{"compound": "Al4AgCo2Ir", "space_group": "No. 12", "system": "atomic ordering with C2/m symmetry", "method": "PBEsol", "density of states within about 0.4 eV of the Fermi level [states/eV per atom]": 0.460, "energy relative to the R-3m order [meV/atom]": -5.563}
{"compound": "CdO", "space_group": "Fm-3m", "method": "optB88-vdW", "density of states within about 0.4 eV of the Fermi level [states/eV per atom]": 0.307, "highest zone-centre vibration of the computed cell [cm⁻¹]": 423.5}
{"compound": "Ag2SiO3", "space_group": "P212121", "system": "+1.5% biaxial strain in the (001) plane", "method": "B3LYP", "calculated band gap [eV]": 2.5}
{"compound": "BiAlPd6", "space_group": "No. 38", "method": "HSE06", "remark": "doubtful: it includes the strain energy of another functional's geometry", "formation energy [eV per atom]": -0.6}
{"compound": "ZrLuN2", "space_group": "No. 123", "method": "HSE12", "density of states within about 0.2 eV of the Fermi level [states/eV per atom]": 0.153, "mean Fermi velocity [10⁵ m/s]": 12.14}
{"compound": "Cr5CuSe8", "space_group": "No. 216", "system": "under biaxial strain of +2.4% in the (001) plane", "method": "r²SCAN", "density of states within about 0.4 eV of the Fermi level [states/eV per atom]": 0.265, "spin polarisation near the Fermi level [%]": 81.79, "largest spin moment on one atom [μB]": 3.559, "energy relative to the unstrained cell [meV/atom]": 3.402, "mean in-plane stress, positive in tension [GPa]": 1.454}
{"compound": "Al5Mo", "space_group": "No. 182", "method": "PBEsol", "density of states within about 0.4 eV of the Fermi level [states/eV per atom]": 0.200, "energy relative to the P321 structure [meV/atom]": -2.80}
{"compound": "beta-tin(II) selenide", "system": "[001] axis strained uniaxially by -1%", "method": "rev-vdW-DF2", "volume [Å³ per atom]": 27, "observed": "unstrained SnSe (Fm-3m): volume 27.27 Å³/atom (diffraction)"}
{"compound": "Pb2Mn", "space_group": "No. 140", "method": "LDA", "remark": "not the ground state", "density of states within about 0.4 eV of the Fermi level [states/eV per atom]": 0.741, "spin polarisation near the Fermi level [%]": -19.66, "shear modulus (Hill average) [GPa]": 34.20, "Young's modulus (Hill average) [GPa]": 86.96, "elastic constant C11 [GPa]": 115.2, "elastic constant C12 [GPa]": 32.54}
{"compound": "Ta (elemental tantalum)", "space_group": "No. 225", "method": "rSCAN", "volume [Å³ per atom]": 19, "observed": "Ta (P-421m): volume 18.34 Å³/atom (diffraction)"}
{"compound": "MoTe2 (molybdenum(IV) telluride)", "space_group": "No. 12", "method": "RPA@r²SCAN", "formation energy [eV per atom]": -0.3, "observed": "MoTe2 (P21/m): formation enthalpy -84 kJ/mol, or -0.2902 eV/atom (powder, 298.15 K, quoted from O'Hare and Hope)"}
{"compound": "PdTlCsSe2", "space_group": "No. 44", "method": "MACE-MPA-0 (machine-learned potential)", "remark": "without LO-TO splitting", "highest zone-center phonon frequency [cm⁻¹]": 210}
{"compound": "Mg2ZnO3", "space_group": "I4/mmm", "method": "mBJ", "hole mass (harmonic mean over directions) [m_e]": 0.996}
{"compound": "HgMg5S4Se2", "space_group": "No. 156", "system": "under biaxial strain of -1.5% in the (11-20) plane", "method": "PBEsol", "onset of strong absorption (10 per μm) [eV]": 3.275, "reflectance at 589 nm [%]": 17.86, "refractive index at 589 nm": 2.452, "extinction coefficient at 589 nm": 0.154, "refractive index at 193 nm": 2.230, "extinction coefficient at 193 nm": 1.729}
{"compound": "ordered TiSbTe0.5Se0.5", "space_group": "No. 44", "system": "at 1.5 GPa", "method": "r²SCAN", "lattice constant a [Å]": 3.677, "lattice constant b [Å]": 5.627, "lattice constant c [Å]": 12.72, "density [g/cm³]": 6.887, "mean distance to the nearest neighbour [Å]": 2.724, "shortest distance from Te to its first shell of neighbours [Å]": 2.758}
{"compound": "ZrTi2Se5Te", "space_group": "No. 156", "method": "optPBE-vdW", "density of states within about 0.2 eV of the Fermi level [states/eV per atom]": 0.279}